DFT results

crystal, symmetry, system, functional, calculated min. direct gap [eV], measured
quicklime, -, "(110) surface, slab thickness = 13.3 Å", r²SCAN, 2.687, "bulk CaO (NaCl type, Fm-3m): smallest direct gap = 6.88 eV (single crystal, 2 K, direct gap at X point)"
AsSbI6, R3, "sheet, 1 layer", r²SCAN+rVV10, 2.315, -
monoclinic InSc4N5, C2/m, "(100) surface, slab thickness = 18.4 Å", HSEsol, 1.087, -
RbBiO2, C2/c, "(001) surface, 7.6 Å film", HSE, 3.085, -
monoclinic Ga6P3Sb2As, C2, "(100) surface, slab thickness = 6.1 Å", r²SCAN, 0.696, -
wurtzite boron phosphide, P6_3mc, "(10-10) surface, slab thickness = 13.9 Å", GGA-PBE, 1.464, "BP (F-43m): smallest direct gap = 4.25 eV (film, photo- and electroreflectance)"
rock-salt strontium selenide, Fm-3m, "(110) surface, slab thickness = 13.2 Å", LAK, 2.389, "bulk SrSe (NaCl structure, Fm-3m): smallest direct gap = 4.47 eV (2 K, at X)"
zirconium dioxide, -, "(010)-oriented film, ~8 Å thick, outermost Zr replaced by Hf", HSE06@PBE, 3.487, -
CsCd4P3, R-3m, -, r²SCAN+D3(BJ)-ATM, 0.320, -
rhombohedral Cu3InO2, R-3m, "(0001) surface, slab thickness = 13.1 Å", PBE+U, 0.774, -
orthorhombic zinc germanium nitride, -, -, AM05, 1.655, band gap = 3.4 eV (photoluminescence)
alpha-tin monoselenide, Pnma, "freestanding sheet, 1L", HSE06@PBE, 1.663, "bulk SnSe (orthorhombic (GeS-type, Pnma)): smallest direct gap = 1.07 eV (single crystal, 20 K, photoreflectance)"